Simulation summary

| crystal | symmetry | case | method | remark | result | lab value |
|---|---|---|---|---|---|---|
| Ta-Rh-Au compound Ta4RhAu3 | I4/mmm | - | PBEsol+DMFT | - | calculated band gap Eg 0.00 eV | - |
| CdCu2S2Se2Sn | C2 | -0.75% biaxial strain parallel to (001) | r2SCAN meta-GGA | without LO-TO splitting | highest-frequency Γ mode without LO–TO splitting 329 1/cm | - |
| AgGaSTe | I212121 | - | HSE06 hybrid DFT | - | maximum phonon frequency at Γ (simulation cell) 326.3 1/cm | - |
| Rb2PtF4Cl2 | I4/mmm | - | DFT (PBEsol) | - | E_form -1.87 eV per atom | - |
| Al3B4N7 | R3m | at 10 GPa | r2SCAN meta-GGA | without LO-TO splitting | highest-frequency Γ mode without LO–TO splitting 1275 1/cm | - |
| Ti-Ir-Rh-Ga compound TiIrRhGa | F-43m | - | HSE06 hybrid DFT | - | density of states N(E) averaged over approximately EF ± 0.2 eV 0.752 states/eV per atom; ⟨vF⟩ 3.065 10⁵ m/s | - |
| Ag-Al compound AgAl | Pm | - | r2SCAN meta-GGA | - | calculated band gap Eg 0.00 eV | - |
| half-Heusler titanium cobalt antimonide | - | - | AM05 | - | effective mass of electrons 2.12 m₀ | - |
| Ag2InGaSeTe3 | P1 | at 6 GPa | HSE06 hybrid DFT | doubtful: this method may have relaxed the cell to another structure than the given one; without LO-TO splitting | highest-frequency Γ mode without LO–TO splitting 262 1/cm | - |
| Ca-Au-Sn compound CaAu2Sn2 | P21/m | - | TPSS | - | calculated band gap Eg 0.00 eV | - |
| S2Se4Ti3 | P-3m1 | - | DFT-LDA | - | E_form -1.32 eV per atom | - |
| manganese aluminum boride MAB phase | - | +1% biaxial strain parallel to (001) | HSEsol | - | calculated band gap Eg 0.00 eV | unstrained Mn2AlB2 (Cmmm): band gap = 0 eV (metallic, no gap) |
| Na2O6SiTe | R3 | - | r2SCAN meta-GGA | - | atomic volume 11.4 Å3/atom | - |
| AuK5O2S | P4/mmm | - | DFT (PBEsol) | - | effective mass of electrons 0.94 m₀ | - |
| Sc2AgSn | Fm-3m | - | HSE06 hybrid DFT | - | density of states N(E) averaged over approximately EF ± 0.2 eV 0.633 states/eV per atom; ⟨vF⟩ 3.633 10⁵ m/s | - |
| ZrCuGa2 | P4/nmm | - | MACE-MPA-0 (machine-learned potential) | - | shear modulus (VRH average) 53.36 GPa; Young's modulus (Voigt–Reuss–Hill average) 137.1 GPa; elastic constant C11 182.9 GPa; elastic constant C12 89.07 GPa; elastic constant C13 76.54 GPa; elastic constant C33 127.4 GPa | - |
| lanthanum chromium cobalt oxide (La2CrCoO6) | R-3 | - | HSE03 | - | atomic volume 11.7 Å3/atom | - |
| rock-salt TaC | Fm-3m | +1.6% biaxial strain in the (110) plane, other dimensions held | PET-OMat-S (machine-learned potential) | - | E_strained − E_unstrained 12.49 meV atom⁻¹; ⟨σ∥⟩ (tension positive) 10.69 GPa | - |
| lanthanum copper silicide (LaCu2Si3) | P6/mmm | - | DFT (PBEsol) | - | atomic volume 15.8 Å3/atom | - |
| AsCa2LiNaP | Pmm2 | 1/1 superlattice | DFT-LDA | doubtful | effective mass of electrons 0.52 m₀ | - |
| Ca-Pt-Au-Al compound Ca2Pt5AuAl4 | Cmmm | +1.5% [001] uniaxial strain | WC | - | calculated band gap Eg 0.00 eV | - |
| Au-Sn compound AuSn | P21/m | - | DFT-LDA | - | density of states N(E) averaged over approximately EF ± 0.2 eV 0.432 states/eV per atom; ⟨vF⟩ 9.906 10⁵ m/s | - |
| BaCN2 (barium cyanamide) | R-3m | - | DFT (PBEsol) | - | calculated min. direct gap 3.837 eV | - |
| Ca-Y-Lu-Ni compound Ca3YLu2Ni6 | Cmmm | fixed Ca3YLu2Rh6 cell | PET-OMat-S (machine-learned potential) | without LO-TO splitting | highest-frequency Γ mode without LO–TO splitting 200 1/cm | - |
| AlB3Ga2N2P4 | Cm | +0.75% biaxial strain parallel to (001) | r2SCAN meta-GGA | - | atomic volume 13.3 Å3/atom | - |
| Co3Al | Fm-3m | - | PBEsol+SOC | - | density of states N(E) averaged over approximately EF ± 0.2 eV 1.235 states/eV per atom; maximum atom-resolved spin moment 1.675 μ_B; max. abs. orbital moment on a single atom 0.097 μ_B | - |
| FrInO2 | I-42d | +2% uniaxial strain along [100], other dimensions held | DD-r2SCANH | - | calculated band gap Eg 4.19 eV | - |
| rubidium strontium thallium iodide (RbSr2TlI6) | R3 | - | r2SCAN meta-GGA | - | harmonic average of the effective mass of holes over crystal directions 2.140 m₀; maximum phonon frequency at Γ (simulation cell) 121.6 1/cm | - |
| niobium vanadium boride (NbVB2) | Amm2 | - | DFT (PBEsol) | - | lowest q = 0 optical phonon frequency ν_opt (minus sign if imaginary) 259.4 1/cm; λ 0.216; electron mean free path (EMFP) at room temperature 13.99 nm | - |
| SrIrCoSi2 | I-4m2 | - | r2SCAN meta-GGA | - | volumetric mass density 7.609 g cm⁻³; average nearest-neighbor distance ⟨dNN⟩ 2.509 Å; unit cell dimension a 4.026 Å; unit-cell edge length c 10.63 Å; mean distance d_avg of the 16 nearest atoms from the Sr site 3.271 Å | - |
| gold tin antimonide (Au4SnSb) | P4mm | - | HSE06 hybrid DFT | doubtful: it relaxed to a cell whose proportions differ from the given one's by over 8% | E_form -0.02 eV per atom | - |
| In3Al2PSb4 | R3m | +3% biaxial strain in the (0001) plane | r2SCAN meta-GGA | - | lowest q = 0 optical phonon frequency ν_opt (minus sign if imaginary) 29.45 1/cm | - |